First-principles data

With GGA-PBE, we obtain for the (100) surface of LiAg3Cl4 (C2/m) (19.1 Å film) a calculated smallest direct gap of 1.595 eV. Calculations on PtCu4 (R-3m) with LDA (remark: without LO-TO splitting) yield a top optical phonon of 268 cm-1. With HSE, we obtain for Li3PSe3S (Cm, no. 8) (remark: doubtful: it includes the strain energy of another functional's geometry) an energy of mixing from Li3PS4 and Li3PSe4 in the I-42m structure of 2.636 meV/atom. Calculations on a (100) slab of RuCuAl4 (I422, no. 97) (11.9 Å thick layer) with LDA yield a calculated band gap of 0.0 eV. With GGA-PBEsol, we obtain for a sheet of AlIn5Te3Se3 (remark: doubtful) an ionization energy of 5.4 eV. Calculations on the (11-20) surface of TiCu (P-6m2) (8.1 Å film) with GGA-PBE yield a work function of 3.2 eV. Calculations on ordered Cd0.4Hg0.4Zn0.2Te (R3m, no. 160) with Stillinger-Weber (force field) (remark: without LO-TO splitting) yield a top optical phonon of 260 cm-1. Calculations on ordered Hf0.6Zr0.4N (C2/m, no. 12) with GGA-PBE yield a lattice constant a of 10.71 Å, a lattice constant b of 3.221 Å, a lattice constant c of 7.921 Å, a density of 11.01 g/cm³, a mean distance to the nearest neighbour of 2.262 Å and a β of the conventional cell of 119.6 °. Calculations on CrFeCoSi (F-43m, no. 216) with PW91 (remark: doubtful) yield a density of states within about 0.4 eV of the Fermi level of 0.956 states/eV per atom, a spin polarisation near the Fermi level of -0.37 % and a largest spin moment on one atom of 2.230 μB. With GGA-PBEsol, we obtain for a (100) slab of TiVO4 (Pmn21, no. 31) (3.7 Å thick layer) a work function of 4.6 eV. Calculations on the point defect V(Ta) (q = 0) in ZrTa2C3 (P-3m1, no. 164) (periodic cell with 24 atoms) with GGA-PBEsol yield a density of states within about 0.4 eV of the Fermi level of 0.265 states/eV per atom. With PBE0@PBE, we obtain for a (11-20) slab of ordered Mg0.5Zn0.5Te (P3m1, no. 156) (8.9 Å thick layer) a calculated band gap of 3.6 eV. Calculations on ordered In0.8Al0.2P0.6As0.4 (R3m, no. 160) with LDA yield a lattice constant a of 4.123 Å, a lattice constant c of 50.62 Å, a density of 4.873 g/cm³, a mean distance to the nearest neighbour of 2.505 Å and a shortest distance between two atoms of 2.434 Å. With PET-MAD-S 1.6 (machine-learned potential), we obtain for HfPt3Se4Te4 (P3m1, no. 156) (remark: doubtful: it includes the strain energy of another functional's geometry) an energy of formation of -0.6 eV/atom. With GGA-PBEsol, we obtain for the point defect V(N) (q = 0) (site 6 of 6) in In5AlN6 (P3m1, no. 156) (36-atom supercell, elemental reference states) (remark: doubtful) a defect formation energy of 2.2 eV. Calculations on a (010) slab of ordered Sn0.5Ge0.5Te (Cm, no. 8) (4.3 Å thick layer) with GGA-PBEsol yield a surface energy of 0.3 J/m2. With GGA-PBEsol, we obtain for the point defect F(i) (q = 0) in Zn6SSe4Te (P3m1, no. 156) (periodic cell with 36 atoms) (remark: doubtful: the moment doesn't fit the electron count, so bands are partly filled on this k-mesh) a net spin moment of the cell of 0.556 μB and a largest spin moment on one atom of 0.089 μB. Calculations on a (11-20) slab of NaSn2As2 (R-3m, no. 166) (8.1 Å thick layer) with GGA-PBE yield a density of states within about 0.2 eV of the Fermi level of 0.605 states/eV per atom. With LDA, we obtain for ordered Al2Sn0.5Si0.5O5 (Amm2, no. 38) (remark: doubtful: it includes the strain energy of another functional's geometry) an energy of formation of -2.9 eV/atom. With GGA-PBE, we obtain for a (010) slab of MoFeP (Pnma, no. 62) (7.3 Å thick layer) (remark: doubtful) a density of states within about 0.2 eV of the Fermi level of 1.093 states/eV per atom. With GGA-PBEsol, we obtain for the (0001) surface of beta-Sn3N4 (P63/m) (5.2 Å film) an electron affinity of 5.6 eV. Calculations on the (100) surface of YSc3In2N6 (C2/m) (9.8 Å film) with GGA-PBEsol yield a surface energy of 2.2 J/m2. Experimentally, LuAlO3 (orthorhombic, Pnma) has a static permittivity of 12 (film, accumulation capacitance). With GGA-PBE, we obtain for LuAP (LuAlO3) (I4/mcm, no. 140) a static permittivity of 48. Calculations on a (11-20) slab of InAl2P2As (P3m1, no. 156) (6.0 Å thick layer) with RPBE (remark: doubtful: it includes the strain energy of another functional's geometry) yield a surface energy of 0.6 J/m2. In the lab, bulk SiO2 (P42/mnm) shows an optical gap of 8.75 eV (single crystal, 290 K, optical absorption threshold). With PBEsol+D3(BJ), we obtain for a (0001) slab of alpha-quartz silicon dioxide (7.3 Å thick layer) a calculated smallest direct gap of 3.808 eV. With HSE06@PBE, we obtain for GaTeCl (Pnnm, no. 58) a calculated band gap of 2.9 eV. With SevenNet-0 (machine-learned potential), we obtain for a (110) slab of MnFe (P4/mmm, no. 123) (8.6 Å thick layer) a surface energy of 1.6 J/m2. With MS2, we obtain for a slab cut parallel to the (110) plane of copper (Cu) (ca. 8 Å thick) (remark: doubtful) a density of states within about 0.2 eV of the Fermi level of 0.391 states/eV per atom. Calculations on a (010) slab of WVO4 (Cmmm, no. 65) (3.4 Å thick layer) with GGA-PBE yield a work function of 4.8 eV. With TPSS, we obtain for the point defect As(S) in Sr3Sc2Cu2O5S2 (I4/mmm, no. 139) (on 1 of 4 sublattice sites) (remark: doubtful: it includes the strain energy of another functional's geometry) a substitution energy of 1.5 eV. With optB86b-vdW, we obtain for the (11-20) surface of InGaNAs (P3m1) (3.7 Å film) an electron affinity of 3.7 eV. Experimentally, LuAlB4 (Cmmm) has a volume of 9.88 Å³/atom (298 K, diffraction). Calculations on LuAlB4 (Cmmm, no. 65) with SevenNet-l3i5 (machine-learned potential) yield a volume of 10 Å³/atom.